Calculated properties

According to HSE06@PBE, the (010) surface of Y2GaAlN4 in Cm (5.2 Å film) has a calculated electronic band gap of 2.18 eV.
According to HSE06 hybrid DFT, a two-dimensional structure of HfSe2 has a calculated electronic band gap of 1.32 eV.
At the DFT-LDA level, ZnMgO2 (110) in No. 123 (d_slab = 8.6 Å) shows an electron affinity of 3.49 eV.
According to DFT (PBEsol), ZrSn2GeSi4O16 in No. 69 has an average distance d_avg from Zr to the 6 nearest atoms of 2.027 Å.
At the DFT-LDA level, B on the Si site (BSi) in HgCu2SiSe4 in No. 82 (on 1 of 4 sublattice sites) (remark: doubtful: it includes the strain energy of another functional's geometry) shows a substitution energy E_sub of 1.18 eV.
According to DFT (PBE), wurtzite CuI (10-10) (d_slab = 3.7 Å) has a mean nearest-neighbor separation of 2.550 Å, a separation of the film's two opposite outermost atomic planes of 1.709 Å and a shortest nearest-neighbor distance of 2.550 Å.
According to DFT (PBEsol), PaSb2 (100) in No. 129 (d_slab = 4.3 Å) has a calculated electronic band gap of 0.00 eV.
According to PET-MAD-S 1.6+D3(BJ) (machine-learned potential), GaAlIn4As4Sb2 in No. 5 has a heat of formation of -0.31 eV/atom.
At the DFT-LDA level, a (11-20)-oriented film of AlGaN2 (slab thickness of about 8 Å) shows an electron affinity of 3.86 eV.
According to optB88-vdW, InScN2 in No. 156 has a calculated electronic band gap of 1.51 eV.
According to HSE06 hybrid DFT, the (11-20) surface of GaVC2 in P63mc (8.2 Å film) has a calculated minimum vertical band gap of 1.248 eV.
At the PET-OMat-S (machine-learned potential) level, Bi on the W site (BiW) (next to 2 Mo and 6 W) in Mo2W5Ta in No. 6 (on 1 of 20 sublattice sites) shows a substitution energy E_sub of 3.53 eV.
At the DFT (PBE) level, neutral Cu in an interstitial position (Cu_{i}) in AuCsSe in No. 63 (24-atom cell, μi = μi(pure element)) shows a ΔEf of 2.02 eV.
At the SevenNet-l3i5 (machine-learned potential) level, FeCrV2 in No. 123 shows a C44 of 49.85 GPa, a Hill-averaged Poisson ratio of 0.316, a polycrystalline longitudinal sound velocity of 5.480 km/s, a polycrystalline transverse sound velocity of 2.843 km/s and a Debye temperature from elastic wave velocities of 408.8 K.
According to MS2, In3Ga3P5Sb in Pm (remark: doubtful: it includes the strain energy of another functional's geometry) has a heat of formation of -0.23 eV/atom.
According to HSE06 hybrid DFT, a neutral Al-on-In antisite defect (AlIn) in AlInAsSb in No. 160 (28-atom simulation cell) has a calculated maximum bandgap in the neighbourhood of the Fermi energy of 0.886 eV and a calculated ε(lowest unoccupied) − ε(highest occupied) of 0.886 eV.
At the DFT (PBEsol) level, Cd4BeSe2Te3 (010) in No. 8 (d_slab = 6.5 Å) shows an electron affinity of 3.82 eV.
At the PET-MAD-S 1.6 (machine-learned potential) level, Al4In4P4Sb3As in No. 160 shows a K0 of 59 GPa.
At the DFT (PBEsol) level, a neutral C vacancy (VC) (site 1 of 2) in Al2Zr5C3 in No. 12 (30-atom simulation cell) shows a density of states within about 0.4 eV of the Fermi energy of 0.441 states/eV per atom.
In the lab, MoWS2Se2 (alloy, P63/mmc) shows an optical gap of 1.74 eV (nanostructure, UV-Vis absorbance). According to DFT (PBE), MoWS2Se2 in No. 156 has a calculated maximum bandgap in the neighbourhood of the Fermi energy of 0.610 eV and a calculated ε(lowest unoccupied) − ε(highest occupied) of 0.610 eV.
As measured, ZrO2 (amorphous) has a mean surface energy of 0.7 J/m² (surface enthalpy, derived from calorimetric data). According to DFT-LDA, ZrO2 (100) in No. 12 (d_slab = 12.6 Å) (remark: doubtful: it includes the strain energy of another functional's geometry) has a surface energy per unit area of 1.05 J/m2.
At the PET-OMAD-S (machine-learned potential) level, GeSiO4 in No. 7 shows an atomic volume of 15.1 Å^3/atom.
At the DFT (PBEsol) level, a (110) film of AlN (about 11 Å thick, with Ga for the outermost Al) shows an electron affinity of 3.59 eV.
At the HSE06 hybrid DFT level, ScAl3Ga4S12 in R3 (remark: doubtful: it includes the strain energy of another functional's geometry) shows an energy relative to the composition-weighted average of ScGaS3 and AlGaS3 in their R3c forms of 6.987 meV per atom.
According to r2SCAN meta-GGA, Pb2TeS (11-20) in No. 166 (d_slab = 8.7 Å) has an electron affinity of 3.51 eV.
In the lab, undoped MgO (rocksalt, Fm-3m) shows a band gap of 7.5 eV (approximate value). At the HSE06 hybrid DFT level, a neutral O interstitial (O_{i}) in wurtzite MgO in No. 186 (36-atom simulation cell) shows a calculated maximum bandgap in the neighbourhood of the Fermi energy of 4.967 eV and a calculated ε(lowest unoccupied) − ε(highest occupied) of 4.967 eV.
At the PET-OMat-S (machine-learned potential) level, Ga3YN4 in No. 6 shows an atomic volume of 13.3 Å^3/atom.
At the DFT-LDA level, Mg4Se3Te in No. 8 (remark: doubtful: it includes the strain energy of another functional's geometry) shows a heat of formation of -1.15 eV/atom.
According to DFT (PBE), GeSi3C3Sn (11-20) in No. 156 (d_slab = 6.8 Å) has an ionization potential (IP) of 4.63 eV.
According to DFT (PBEsol), anti-CdI2-type Ag2F (10-10) (d_slab = 5.1 Å) has an E_vac − EF of 6.03 eV.
In experiments on Sn3N4 (Fd-3m), the ionisation energy is 5.9 eV (film). According to DFT (PBEsol), the (0001) surface of β-Sn3N4 in P63/m (5.2 Å film) has an ionization potential (IP) of 5.67 eV.
At the r²SCAN+D3(BJ) level, a two-dimensional structure of BiSbTe3 in No. 160 (N = 2 layers) shows a me* of 0.11 m_e.